Benchmark for CeIn3 (Pm-3m)

### Formation energy
| source | value | notes |
|---|---|---|
| BLYP | -0.374 eV/atom | calculated |
| PBEsol | -0.428 eV/atom | calculated |
| rev-vdW-DF2 | -0.423 eV/atom | calculated |
| SCAN | -0.58 eV/atom | calculated |
| r²SCANh | -0.648 eV/atom | calculated |
| LAK | -0.573 eV/atom | calculated |
| r²SCAN | -0.538 eV/atom | calculated |
| PBE | -0.42 eV/atom | calculated |
| LDA | -0.429 eV/atom | calculated |
| B3LYP | -0.561 eV/atom | calculated |
| r²SCAN+D4 | -0.541 eV/atom | calculated |
| PBE0 | -0.618 eV/atom | calculated |
| HSEsol | -0.628 eV/atom | calculated |
| HSE06 | -0.599 eV/atom | calculated |
| lab | -47.88 kcal/mol, or -0.5191 eV/atom | formation enthalpy, AuCu3 type, 298 K, DTA |

### Volume
| source | value | notes |
|---|---|---|
| LDA | 23.89 Å³/atom | calculated |
| PBEsol | 24.68 Å³/atom | calculated |
| vdW-DF3-opt2 | 25.44 Å³/atom | calculated |
| r²SCAN | 25.9 Å³/atom | calculated |
| BEEF-vdW | 27.13 Å³/atom | calculated |
| HSEsol | 25.41 Å³/atom | calculated |
| rev-vdW-DF2 | 25.59 Å³/atom | calculated |
| PBE0 | 26.33 Å³/atom | calculated |
| HSE06 | 26.41 Å³/atom | calculated |
| PET-OMATPES (a learned potential that was trained on r²SCAN), at its own relaxed structure and not DFT's | 25.96 Å³/atom | calculated |
| r²SCANh | 26.22 Å³/atom | calculated |
| r²SCAN+D3 | 25.38 Å³/atom | calculated |
| RPBE | 27.24 Å³/atom | calculated |
| PBE | 26.23 Å³/atom | calculated |
| lab | 25.80 Å³/atom | diffraction |

### Lattice constant a
| source | value | notes |
|---|---|---|
| LDA | 4.572 Å | calculated |
| RPBE | 4.776 Å | calculated |
| HSEsol | 4.667 Å | calculated |
| r²SCAN | 4.697 Å | calculated |
| PBEsol | 4.622 Å | calculated |
| revPBE+D3 | 4.628 Å | calculated |
| r²SCAN+rVV10 | 4.666 Å | calculated |
| BLYP | 4.851 Å | calculated |
| PBE+D3 | 4.646 Å | calculated |
| PBE0 | 4.722 Å | calculated |
| vdW-DF3-opt2 | 4.668 Å | calculated |
| PBE | 4.716 Å | calculated |
| HSE06 | 4.727 Å | calculated |
| rev-vdW-DF2 | 4.678 Å | calculated |
| lab | 4.689 Å | - |